Simulation summary

ZnSiAsSb (Cc, #9) by DFT-HSE06 → volume 24 Å³ per atom
beta-tin (I4_1/amd, #141), uniaxially strained by -1% along [001] by DFT-PBEsol → volume 27 Å³ per atom [experimental value: unstrained Sn (I41/amd): volume = 27.06 Å³/atom (298 K, diffraction)]
MgCd5S6 (R3, #146) by SevenNet-l3i5+D3(BJ) (machine-learned potential) → volume 25 Å³ per atom
Ti2GeSi3 (C2) by DFT-PBEsol → volume 14 Å³ per atom
Ca2MgNBi (P4/mmm) by r2SCAN0+SOC → volume 21 Å³ per atom
TiIn (P2_1/m, #11) by MACE-MPA-0 (machine-learned potential) → volume 19 Å³ per atom
titanium(IV) nitride (R-3m, #166) by PET-OMAD-S (machine-learned potential) → volume 10 Å³ per atom
LaRuCoB2 (I-4m2) by HSE12s → volume 15 Å³ per atom